| Compound | Symmetry | Functional | Remark | Magnetic moment per atom [μB/atom] | lab value |
|---|---|---|---|---|---|
| TlCoCl3 | P63/mmc | r2SCAN+U+rVV10 | - | 0.00 | - |
| SiO2 | Fd-3m | DFT-r2SCAN | - | 0.00 | - |
| Ag₃O₄ | #14 | DFT-r2SCAN | the magnetic order is undecided | 0.09 | - |
| BaMnO2 | Ima2 | DFT-r2SCAN | - | 0.00 | - |
| YPt₃B | #187 | DFT-r2SCAN | - | 0.00 | - |
| Zr₅Cd₃ | #193 | DFT-PBE | - | 0.00 | - |
| Sr3Cr2O8 | C2/c | r2SCAN+U | - | 0.00 | saturation moment per atom = 0.1515 μB (monoclinic, orbitally ordered, single crystal, in a saturating field, 1.5 K, pulsed high-field magnetisation) |
| Li4Mo5O10 | C2/m | r2SCAN+U | - | 0.11 | - |
| CdNi₄Mn₇F₂₄ | #149 | r2SCAN+U | - | 0.75 | - |
| Cd₂Pt₂O₇ | #227 | DFT-r2SCAN | - | 0.00 | - |
| LiCuMn₂O₈(O₂) | #1 | DFT-PBE | - | 0.14 | - |
| Os₅ZnB₄ | #187 | DFT-PBE | - | 0.00 | - |